r2SCAN run on CuSbS (Pnma) finished: cell volume per atom = 22.5 Å3/atom
r2SCAN run on PtPd14Cu (Amm2), neutral Pt-on-Pd antisite (site 3 of 7), 48-atom cell finished: near-Fermi-level density of states (DOS, window half-width ≈ 0.4 eV) = 1.578 states/eV per atom
r2SCAN run on δ-Pd2Al3 (P-3m1), Ag substituting for Pd, 3.57% Ag finished: lattice constant a = 4.213 angstrom, lattice parameter c = 5.185 angstrom, mean distance between the dopant and its 11 nearest neighbours = 2.739 angstrom, per-atom volume change ΔV/V_0 = 0.310 %
HSE06 run on CaPS3, sheet finished: IP = 7.61 eV
B3PW91 run on β-TeO3, Te-site Mn (Mn_Te), 25% Mn substitution finished: calculated largest gap near E_F = 1.691 eV, calculated HOMO-LUMO energy gap ΔE_HL = 0.000 eV, net spin magnetisation per cell = 1 μB, maximum local spin moment = 2.605 μB; vs measured: undoped TeO3 (VF3-type rhombohedral (phase I, beta-TeO3), R-3c): band gap = 3.25 eV (powder)
r2SCAN run on Co3NiPt4 (P1) finished: ΔE_f = -0.11 eV/atom
PBEsol run on Co2Pt3Mn4 (C2/m) finished: cell volume per atom = 13.0 Å3/atom
HSE06 run on Sc2CoGa (Fm-3m), (110) surface, film 4.5 angstroms in thickness (remark: not the ground state) finished: work function = 3.49 eV
HSE06 run on RuZn2Si (P63/mmc), (10-10) surface, film 10.3 angstroms in thickness (remark: doubtful: it includes the strain energy of another functional's geometry) finished: surface energy γ = 1.96 J m⁻²
r2SCAN run on CrNiP (Pnma), (010) surface, film 5.2 angstroms in thickness (remark: not the ground state) finished: calculated band gap E_g = 0.00 eV
PBEsol+D3(BJ) run on Ba2AgO6I (R-3), I-site Br (Br_I), site fraction 1/4 (remark: doubtful: it includes the strain energy of another functional's geometry) finished: energy of substitution = 3.81 eV
CHGNet 0.3.0 (machine-learned potential) run on MnHfF6 (R-3) finished: elastic stiffness coefficient c44 = 17.44 GPa, ν (Hill average) = 0.249, polycrystalline longitudinal elastic wave velocity v_l = 2.939 km s⁻¹, transverse sound velocity v_t of the polycrystalline aggregate = 1.700 km s⁻¹, elastic Debye temperature θ_D = 218.1 K
PBEsol run on V3W5 (Im-3m), W-site Nb (Nb_W) (next to 6 V and 2 W), site fraction 1/20 finished: energy of substitution = 0.25 eV
PBEsol run on YSc2CuAl3Ge2 (Amm2), (010) surface, film 5.9 angstroms in thickness finished: surface energy γ = 1.36 J m⁻²
r2SCAN run on Sr2AuAg3Al4 (P-4m2), neutral Al-site vacancy (V_Al) (site 2 of 3), cell size N_atoms = 30 finished: mean outward NN displacement Δr around the defect = -0.018 angstrom, maximum displacement of a host atom from its unrelaxed position = 0.203 angstrom
vdW-DF-cx run on TaTe3 (P21/m), neutral Te-site vacancy (V_Te) (site 5 of 6), cell size N_atoms = 32 finished: maximum local spin moment = 0.004 μB